Computed values

- Si2Ge3C3 [Cm, monoclinic]: DFT-PBEsol atomic volume 13.7 A^3/atom
- Hf3Ti2S4Se6, sheet: DFT-HSE06 E_vac − E_VBM 6.06 eV
- Ti5Au2Al [I4/mmm, tetragonal], neutral vacant gold site, cell size N_atoms = 32: r2SCAN+SOC density of electronic states g(E) within roughly 0.4 eV on either side of the Fermi level 1.056 states/eV per atom
- CaMgRuH6 [F-43m, cubic], strontium-on-magnesium substitution, 1 in every 8 substituted: DFT-r2SCAN unit-cell edge length a 6.972 Å, average nearest-neighbor distance at the 12-coordinate dopant site 2.584 Å, per-atom volume change ΔV/V0 2.950 %
- KIrS2, (11-20) film, thickness: approx. 11 Å, indexing: ordered cell: DFT-HSE06 E_vac − E_VBM 3.94 eV
- Ti3AlC [Cmcm, orthorhombic], silicon-on-carbon substitution, 1 in every 6 substituted: r2SCAN+D3(BJ)-ATM energy of substitution 2.77 eV
- Ga4AlAs5(100) slab [Imm2, orthorhombic], 4.0 Å thick film: DFT-PBEsol specific surface energy 0.59 J/m2
- Co2PdNi [P-6m2], neutral Ni vacancy, 36-atom cell: DFT-r2SCAN density of electronic states g(E) within roughly 0.4 eV on either side of the Fermi level 0.974 states/eV per atom, spin polarisation near the Fermi level -68.70 %, maximum spin magnetic moment on a single atom 2.106 Bohr magnetons
- Ta2Al [I4/mcm, tetragonal]: DFT-r2SCAN atomic volume 17.1 A^3/atom
- PdSnS4 [C2/m, monoclinic], phosphorus-on-sulfur substitution (next to 1 Pd and 2 Sn), 1 in every 36 substituted: rVV10 (remark: doubtful: the moment doesn't fit the electron count, so bands are partly filled on this k-mesh) calculated widest gap in the density of states around EF 0.280 eV, calculated E_LUMO − E_HOMO 0.000 eV
- HfSe3, sheet: HISS CBM depth below vacuum 4.54 eV
- La3Fe2Sn7 [P2/m], Y substituting for La (next to 4 Fe and 10 Sn), 1 in 6: WC (remark: doubtful: it includes the strain energy of another functional's geometry) energy of substitution 0.47 eV
- NaO3Cl [P213, cubic]: DFT-PBEsol calculated widest gap in the density of states around EF 5.596 eV, calculated E_LUMO − E_HOMO 5.596 eV
- PbCdZn2Se4(100) slab [I-4, tetragonal], 9.2 Å thick film: HISS calculated electronic band gap 3.11 eV
- Pb2SeTe(100) slab [Pmn21, orthorhombic], 11.4 Å thick film: DFT-PBEsol calculated min. direct gap 0.732 eV; vs measured: bulk PbSe0.5Te0.5 (alloy, Fm-3m): band gap 0.3 eV (300 K, optical gap)
- Pd2InSb(001) slab [P21/c, monoclinic], 6.1 Å thick film: DFT-HSE06 (remark: doubtful: it includes the strain energy of another functional's geometry) specific surface energy 1.05 J/m2